When Cs2Au2SnS4 (Fddd) is measured, the volume is 29.98 Å³/atom (diffraction). At the r2SCAN+rVV10 level, Cs2Au2SnS4 (space group No. 70) shows a volume per atom of 29.6 Å³ per atom.
According to HSE06, LiCuAl2Se4 (space group No. 7) has a calculated lowest direct bandgap of 3.10 eV and a calculated Eg (with SOC) of 3.03 eV.
At the r2SCAN level, a (1 0 7) slab of Pt4CuBe2 (space group No. 139) shows a γ_surf of 1.83 J m⁻².
According to r2SCAN, YBiSc2(BO3)4 (space group P1) has an EST (hole) of 0.71 eV and a self-trapped hole (STH) level above Ev of 1.87 eV.
At the PBEsol level, Y4Sc3S8 (space group No. 139) shows a compression modulus of 90 GPa.
At the r2SCAN level, a (0 1 2) slab of NiPd3Si4 (space group No. 11) (ISPIN = 1) shows a γ_surf of 1.29 J m⁻².
At the r2SCAN+rVV10 level, CaTh2N3F (space group No. 166) shows a formation energy from the elements of -2.32 eV per atom.
At the the study of adsorption in HSE06+D4 (starting from r2SCAN's structures) level, a (0 1 0) slab of MoGaAl (space group No. 63) shows a H* adsorption energy ΔE_ads (hybrid DFT, HSE06+D4) of -0.39 eV.
At the r2SCAN+U level, double perovskite Ca2MnWO6 shows a calculated band gap Eg of 2.27 eV.
According to r2SCAN+rVV10, Ba4Te3 (space group No. 220) has a net spin moment of 0.28 μ_B/atom.
At the r2SCAN level, HgZn6Ge7F42 (space group R-3) shows an elastic shear modulus of 30 GPa and an E of 71 GPa.
According to HSE06, CdZnTeSe (space group No. 160) has a calculated band gap Eg of 1.65 eV.
According to r2SCAN+rVV10, Li2Cr2O7 (space group No. 2) has an elastic shear modulus of 17 GPa and an E of 43 GPa.
At the r2SCAN level, a neutral N-site vacancy (V_N) in Zr4N2H (space group No. 12) shows a change in total supercell magnetisation on introducing a vacancy of 0.00 μ_B.
At the r2SCAN level, NdCo9Si4 (space group I4/mcm) shows an elastic shear modulus of 79 GPa and an E of 209 GPa.
According to r2SCAN+rVV10, Sn3(SO4)2(SeO4)4 (space group No. 14) has a compression modulus of 59 GPa.
According to r2SCAN, ZrTa5C5 (space group No. 12) has a density of 13.03 g/cm3, a formation energy ΔEcp relative to the most competing phases of 41 meV/atom, an atomization energy per atom of 8.34 eV per atom and a N(EF) of 0.29 per eV per atom.
At the r2SCAN+rVV10 level, CuSc2InS4 (space group Pmma) shows a net spin moment of 0.00 μ_B/atom.
According to HSE06, CdBeTe2 (space group Pna21) (carriers: holes) has a minimum effective mass of holes over all directions at the HSE06 level of 0.34 m_0, a HSE06 hole effective mass along the heaviest direction of 1.00 m_0, an assured DOS mass md* for holes from HSE06 of 0.45 m_0, a hole Fermi surface complexity factor (HSE06) of 0.9, an assured hole Fermi surface complexity factor (HSE06) of 0.9 and a minimum same-k energy spacing between the topmost valence band and the next near the valence band maximum in HSE06 of 0.06 eV.
According to r2SCAN+rVV10, CaFe4(AsO4)2(SO4)4 (space group Fddd) has a largest local moment of 3.90 μ_B, a μ_0M_s of 0.00 T and an energy gain of the FM state over the most stable alternative spin configuration of -20 meV per magnetic atom.
According to r2SCAN, Hf5RhGa2 (space group No. 140) has a volume per atom of 19.4 Å³ per atom.
According to r2SCAN, a (01-12) slab of ZnBeSiO4 (space group No. 146) has a γ_surf of 1.49 J m⁻².
At the RPBE level, PaPdGa4Sn (space group No. 123) (reactions: hydrogen, pH: 0, face: (0 0 1)) shows a RPBE-calculated limiting potential UL for H₂ evolution of -0.40 V and a RPBE-calculated *H binding free energy ΔG(*H) of 0.40 eV.
At the HSE06 level, HgSc2HfS6 (space group No. 141) shows a calculated lowest direct bandgap of 1.47 eV and a calculated Eg (with SOC) of 1.44 eV.
At the r2SCAN level, BaSm2PdO5 (space group P4/mbm) shows a formation energy from the elements of -2.92 eV per atom.
According to HSEsol, Na19Ag4InGe8Se28 (space group No. 2) has a formation energy from the elements of -0.81 eV per atom.
At the HSE06 level, Li8CdSn4Te3S10 (space group No. 5) shows a calculated band gap Eg of 2.84 eV.
According to r2SCAN, La3InO6 (space group No. 206) has a net spin moment of 0.00 μ_B/atom.
According to r2SCAN, NiCr7N8 (space group No. 123) has a largest local moment of 2.35 μ_B, a μ_0M_s of 0.34 T, a magnitude of the spin polarisation of the Fermi-level density of states of 70 % and an energy gain of the FM state over the most stable alternative spin configuration of -175 meV per magnetic atom.
At the r2SCAN level, Pd2Te3Se (space group No. 186) shows a volume per atom of 24.1 Å³ per atom.
At the r2SCAN level, YScMg14 (space group P4/mmm) shows a net spin moment of 0.00 μ_B/atom.
At the HSE06 level, Be31ZnC16 (space group No. 217) shows a calculated band gap Eg of 1.94 eV.